Simulation summary

| Formula | Space group | System | Theory | Remark | Result | experimental value |
|---|---|---|---|---|---|---|
| Y<sub>2</sub>Sc<sub>2</sub>AlN<sub>5</sub> | No. 8 | lead on the scandium site (site 1 of 2), doped with 16.7% lead | GGA-PBE | - | theoretical largest E<sub>g</sub> near the Fermi energy 0.330 eV; theoretical gap between the highest occupied and lowest unoccupied levels 0.116 eV | - |
| GaAl<sub>3</sub>P<sub>3</sub>As | No. 8 | neutral phosphorus vacancy (next to 2 Al and 2 Ga), -1% biaxial epitaxial strain on (001) (ordered-phase indexing), 32-atom simulation cell | HSE | doubtful: the moment doesn't fit the electron count, so bands are partly filled on this k-mesh | theoretical largest E<sub>g</sub> near the Fermi energy 0.948 eV; theoretical gap between the highest occupied and lowest unoccupied levels 0.000 eV; total spin magnetic moment of the cell 0.500 μB; highest spin moment of any atom 0.082 μB | - |
| CdZnGe<sub>2</sub>O<sub>6</sub> | No. 146 | neutral native cadmium interstitial, supercell size: 40 atoms | HSE06@PBE | - | theoretical largest E<sub>g</sub> near the Fermi energy 2.458 eV; theoretical gap between the highest occupied and lowest unoccupied levels 1.177 eV | - |
| WMo<sub>3</sub>S<sub>8</sub> | No. 25 | neutral tungsten antisite on the molybdenum site (site 1 of 3), supercell size: 24 atoms | HSE06@PBE | - | theoretical largest E<sub>g</sub> near the Fermi energy 1.308 eV; theoretical gap between the highest occupied and lowest unoccupied levels 1.308 eV | - |
| GaAl<sub>7</sub>P<sub>8</sub> | No. 6 | - | rVV10 | - | theoretical largest E<sub>g</sub> near the Fermi energy 1.769 eV; theoretical gap between the highest occupied and lowest unoccupied levels 1.769 eV | - |
| InGa<sub>5</sub>N<sub>6</sub> | No. 8 | neutral indium antisite on the gallium site (site 5 of 5), supercell size: 36 atoms | HSE06@PBE | - | theoretical largest E<sub>g</sub> near the Fermi energy 2.400 eV; theoretical gap between the highest occupied and lowest unoccupied levels 2.400 eV | - |
| GaAlO<sub>3</sub> | No. 148 | silicon on the aluminum site, site fraction 1/8 | LDA | - | theoretical largest E<sub>g</sub> near the Fermi energy 3.332 eV; theoretical gap between the highest occupied and lowest unoccupied levels 0.000 eV | GaAlO3 (alloy, R-3c): band gap 6.45 eV (film, XPS energy-loss onset) |
| MgZn<sub>3</sub>O<sub>4</sub> | No. 156 | tin on the zinc site (site 1 of 6), doped with 4.17% tin | r²SCAN | - | theoretical largest E<sub>g</sub> near the Fermi energy 0.764 eV; theoretical gap between the highest occupied and lowest unoccupied levels 0.206 eV | MgZn3O4 (alloy, P63mc): band gap 3.83 eV (film, optical absorption) |
| InGa<sub>2</sub>Al<sub>3</sub>P<sub>6</sub> | No. 8 | - | r²SCAN | - | theoretical largest E<sub>g</sub> near the Fermi energy 1.822 eV; theoretical gap between the highest occupied and lowest unoccupied levels 1.822 eV | - |
| K2TaNbO6 | Fm-3m | neutral Nb vacancy, 40-atom cell | B3LYP | doubtful: the moment doesn't fit the electron count, so bands are partly filled on this k-mesh | theoretical largest E<sub>g</sub> near the Fermi energy 0.918 eV; theoretical gap between the highest occupied and lowest unoccupied levels 0.000 eV; total spin magnetic moment of the cell 3.747 μB; highest spin moment of any atom 0.437 μB | undoped KTa0.5Nb0.5O3 (alloy): band gap 3.6 eV |
| HfSiC<sub>2</sub> | No. 156 | - | optB86b-vdW | - | theoretical largest E<sub>g</sub> near the Fermi energy 1.091 eV; theoretical gap between the highest occupied and lowest unoccupied levels 1.091 eV | - |
| Al6As5Sb | P3m1 | Te substituting for As (site 2 of 5), 1 in 20 | PBE+D3(BJ) | doubtful | theoretical largest E<sub>g</sub> near the Fermi energy 0.625 eV | - |
| CuPt-type InAlP<sub>2</sub> | - | tin on the phosphorus site (next to 3 Al and 1 In), site fraction 1/14 | optB86b-vdW | doubtful: the moment doesn't fit the electron count, so bands are partly filled on this k-mesh | theoretical largest E<sub>g</sub> near the Fermi energy 1.225 eV; theoretical gap between the highest occupied and lowest unoccupied levels 0.000 eV | In0.5Al0.5P (zincblende random alloy, F-43m): smallest direct gap 2.6 eV (film, low-temperature optical absorption) |
| 2-manganese tetraphosphide | - | - | LDA | - | theoretical largest E<sub>g</sub> near the Fermi energy 0.354 eV; theoretical gap between the highest occupied and lowest unoccupied levels 0.354 eV | MnP4 (monoclinic 8-layer (8L), C2/c): band gap 0.28 eV (single crystal, thermal gap, twice the resistivity activation energy, resistivity vs temperature) |
| MgSn<sub>2</sub>O<sub>4</sub> | No. 74 | - | r²SCAN | - | theoretical largest E<sub>g</sub> near the Fermi energy 0.998 eV; theoretical gap between the highest occupied and lowest unoccupied levels 0.998 eV | - |
| Ta2O5 | Pmmn | N substituting for O (site 3 of 3), 5% N | HSE06@PBE | doubtful | theoretical largest E<sub>g</sub> near the Fermi energy 2.439 eV; total spin magnetic moment of the cell 1 μB; highest spin moment of any atom 0.245 μB | undoped Ta2O5 (Amm2): band gap 4.0 eV (powder, diffuse reflectance) |
| GeSi3O8 | Immm | Ga substituting for Si (site 1 of 2), 1 in 9 | GGA-PBEsol | - | theoretical largest E<sub>g</sub> near the Fermi energy 3.620 eV; theoretical gap between the highest occupied and lowest unoccupied levels 0.000 eV | - |
| lanthanum yttrium oxide | No. 8 | at a (10-10) biaxial strain of +4.5% | HSE06@PBE | - | theoretical largest E<sub>g</sub> near the Fermi energy 5.795 eV; theoretical gap between the highest occupied and lowest unoccupied levels 5.795 eV | - |
| TiO2 | P3121 | - | PBE+U | - | theoretical largest E<sub>g</sub> near the Fermi energy 3.832 eV; theoretical gap between the highest occupied and lowest unoccupied levels 3.832 eV | TiO2 (phase not stated): band gap 3.1 eV (approximate) |
| Ba<sub>2</sub>F<sub>2</sub>BrCl | No. 99 | neutral hydrogen at an interstitial site, supercell size: 24 atoms | GGA-PBE | doubtful | theoretical largest E<sub>g</sub> near the Fermi energy 1.858 eV | - |
| In5P4Sb | I-4m2 | - | B3LYP | - | theoretical largest E<sub>g</sub> near the Fermi energy 1.012 eV; theoretical gap between the highest occupied and lowest unoccupied levels 1.012 eV | - |
| tin disulfide | No. 141 | phosphorus on the sulfur site, site fraction 1/16 | LDA | - | theoretical largest E<sub>g</sub> near the Fermi energy 0.398 eV; theoretical gap between the highest occupied and lowest unoccupied levels 0.000 eV | SnS2 (P-3m1): band gap 2.2 eV (n-type) |
| ZrGe3Si2N8 | Imm2 | Bi substituting for Ge (6-fold site), 1 in 6 | GGA-PBE | - | theoretical largest E<sub>g</sub> near the Fermi energy 0.525 eV; theoretical gap between the highest occupied and lowest unoccupied levels 0.000 eV | - |
| Y<sub>3</sub>C<sub>2</sub>I | No. 164 | neutral yttrium vacancy (6-fold site), supercell size: 24 atoms | PBE0 | - | theoretical largest E<sub>g</sub> near the Fermi energy 0.896 eV; theoretical gap between the highest occupied and lowest unoccupied levels 0.000 eV; total spin magnetic moment of the cell 1 μB; highest spin moment of any atom 0.131 μB | - |
| MoWS<sub>2</sub>Se<sub>2</sub> | No. 156 | neutral selenium vacancy (site 4 of 4), supercell size: 36 atoms | r2SCAN+D3(BJ) | - | theoretical largest E<sub>g</sub> near the Fermi energy 0.300 eV; theoretical gap between the highest occupied and lowest unoccupied levels 0.036 eV | MoWS2Se2 (alloy, P63/mmc): optical gap 1.74 eV (nanostructure, UV-Vis absorbance) |
| CsRbB<sub>2</sub>C<sub>14</sub> | No. 8 | - | HSE06@PBE | - | theoretical largest E<sub>g</sub> near the Fermi energy 0.676 eV; theoretical gap between the highest occupied and lowest unoccupied levels 0.676 eV | - |
| scandium aluminate | No. 161 | germanium on the aluminum site, site fraction 1/8 | r²SCAN | - | theoretical largest E<sub>g</sub> near the Fermi energy 3.803 eV; theoretical gap between the highest occupied and lowest unoccupied levels 0.535 eV | - |
| Cs<sub>2</sub>SnBr<sub>2</sub>I<sub>4</sub> | No. 139 | chlorine on the bromine site, site fraction 1/8 | PBE0 | doubtful | theoretical largest E<sub>g</sub> near the Fermi energy 2.314 eV | Cs2SnBr2I4 (alloy, Fm-3m): optical gap 1.4 eV (film, UV-vis-NIR absorption edge) |
| LiScS2 | P3m1 | neutral S vacancy (site 1 of 6), 36-atom cell | PBE+D3(BJ) | doubtful: the moment doesn't fit the electron count, so bands are partly filled on this k-mesh | theoretical largest E<sub>g</sub> near the Fermi energy 2.072 eV; theoretical gap between the highest occupied and lowest unoccupied levels 0.000 eV | - |
| sodium indate | No. 166 | neutral oxygen vacancy, supercell size: 28 atoms | HSE06@PBE | - | theoretical largest E<sub>g</sub> near the Fermi energy 2.248 eV; theoretical gap between the highest occupied and lowest unoccupied levels 2.248 eV | undoped NaInO2 (R-3m): band gap 3.9 eV (powder) |
| Ga<sub>4</sub>SeS<sub>3</sub> | No. 156 | neutral selenium antisite on the sulfur site (site 1 of 3), supercell size: 32 atoms | HSE06@PBE | - | theoretical largest E<sub>g</sub> near the Fermi energy 2.071 eV; theoretical gap between the highest occupied and lowest unoccupied levels 2.071 eV | - |
| 2H β-gallium selenide | - | bismuth on the selenium site, 6.25% Bi doping, -0.8% biaxial strain in the (0001) plane | optB86b-vdW | doubtful: the moment doesn't fit the electron count, so bands are partly filled on this k-mesh | theoretical largest E<sub>g</sub> near the Fermi energy 0.489 eV; theoretical gap between the highest occupied and lowest unoccupied levels 0.000 eV | undoped GaSe (P63/mmc): band gap 2.0 eV |